First-principles data

We ran PBEsol+U on Ba2UCrO6 (space group P4/mmm) (P4/mmm order with 33% unlike pairs) and found that its largest single-site spin moment (m_max) is 2.581 Bohr magnetons. As measured, unstrained Cs2AgBiCl6 (cubic double perovskite, Fm-3m) has a band gap of 2.77 eV (powder, optical absorption). When Cs2AgBiCl6 double perovskite (space group Fm-3m) (-2.25% biaxial strain in the (001) plane, other dimensions held) is calculated with HSE06, the calculated bandgap energy is 2.77 eV.